Calculated properties

GaIr2O6 (P321)
functional: DFT-r2SCAN
crystallographic density D$_x$: 9.95 g/cm3
formation energy with respect to competing phases: 72 meV atom⁻¹
crystal binding energy relative to isolated atoms: 4.94 eV per atom
total DOS at the Fermi energy: 0.47 per eV per atom

Ba$_2$Sr$_2$Bi$_2$O (barium strontium bismuth oxide) (I4/mmm)
functional: r2SCAN+rVV10
shear modulus: 26 GPa
E: 64 GPa

Sr$_2$CoGe$_2$O$_7$ (P$\bar{4}$2$_1$m)
functional: DFT-r2SCAN
crystallographic density D$_x$: 4.59 g/cm3
formation energy with respect to competing phases: 9 meV atom⁻¹
crystal binding energy relative to isolated atoms: 5.29 eV per atom

ordered Hg$_{0.25}$Cd$_{0.75}$Te (P$\bar{4}$3m)
functional: derived from DFT (r2SCAN)
r²SCAN bandgap before the G₀W₀ correction: 0.74 eV

scandium thiophosphate (I$\bar{4}$)
functional: r2SCAN+rVV10
total magnetic moment per atom: 0.00 Bohr magnetons per atom

MgInAlS4 (I-4)
functional: DFT-HSE06
theoretical energy band gap: 3.63 eV

Au (Fm-3m)
functional: DFT-r2SCAN
shear modulus: 18 GPa
E: 52 GPa
experiment: shear modulus = 27.5 GPa, Young's modulus = 80 GPa

Tl$_2$Sn$_2$S$_5$ (thallium tin sulfide) (C2/c)
functional: DFT-HSE06
theoretical smallest direct gap: 2.19 eV
experiment: band gap = 1.17 eV

2H-molybdenum diselenide
functional: r2SCAN+rVV10
incompressibility: 48 GPa
experiment: bulk modulus = 45.7 GPa (2H, high-pressure X-ray diffraction)

Th$_4$Ge$_3$N$_2$(20$\bar{3}$) (C2/m)
functional: DFT-r2SCAN
specific surface energy: 0.96 J m⁻²

POClF2 (Pnma), (100) surface
functional: r2SCAN+rVV10
specific surface energy: 0.12 J m⁻²

K3Ag3Sb2 (R-3m)
functional: r2SCAN+rVV10
average volume per atom: 30.1 Å³ per atom

ZrMo$_7$ intermetallic (Im$\bar{3}$m)
functional: DFT-r2SCAN
crystallographic density D$_x$: 9.77 g/cm3
formation energy with respect to competing phases: 52 meV atom⁻¹
crystal binding energy relative to isolated atoms: 5.63 eV per atom
total DOS at the Fermi energy: 0.50 per eV per atom

HfMoN (P4/nmm)
functional: DFT-r2SCAN
total magnetic moment per atom: 0.00 Bohr magnetons per atom

Y$_3$ZnN (yttrium zinc nitride) (Pnma), (101) surface
functional: DFT-r2SCAN
specific surface energy: 1.26 J m⁻²

ClF3 (Pnma)
functional: r2SCAN+rVV10
formation energy per atom: -0.73 eV per atom